VWC2 (R3m); r²SCAN; formation energy: -0.34 eV/atom
IrAsS (#29); r²SCAN; formation energy: -0.70 eV/atom
Tl3AsSe3 (#160); GGA-PBE; formation energy: -0.27 eV/atom
Na2Ta3Cl9 (#12); r²SCAN+rVV10; formation energy: -1.73 eV/atom
BaSrLaI7 (#12); r²SCAN+rVV10; formation energy: -1.84 eV/atom
CsPt2Se3 (#166); r²SCAN+rVV10; formation energy: -0.76 eV/atom
Na5Mg12Al12 (I-43m); GGA-PBEsol; formation energy: 0.00 eV/atom
CsICl2 (#205); r²SCAN; formation energy: -1.31 eV/atom [observed: CsICl2 (R-3m): formation enthalpy -511 kJ/mol, or -1.324 eV/atom (powder, reaction calorimetry with aqueous silver nitrate)]
RuPdPt7Pb (#139); r²SCAN; formation energy: -0.07 eV/atom
Ni8FeS8 (#225); r²SCAN; formation energy: -0.46 eV/atom
Ca2TiO4 (#139); r²SCAN; formation energy: -3.36 eV/atom
Ca4CoO5 (#12); r²SCAN+U; formation energy: -2.84 eV/atom
GdYbAl6 (I4mm); r²SCAN; formation energy: -0.30 eV/atom
Pr3Ru3I (#189); r²SCAN; formation energy: -0.46 eV/atom
Er2Pt2Sn (P4/mbm); GGA-PBE; formation energy: -1.14 eV/atom
Ag2Te2S5 (#3), treated as non-magnetic; GGA-PBE; formation energy: 0.05 eV/atom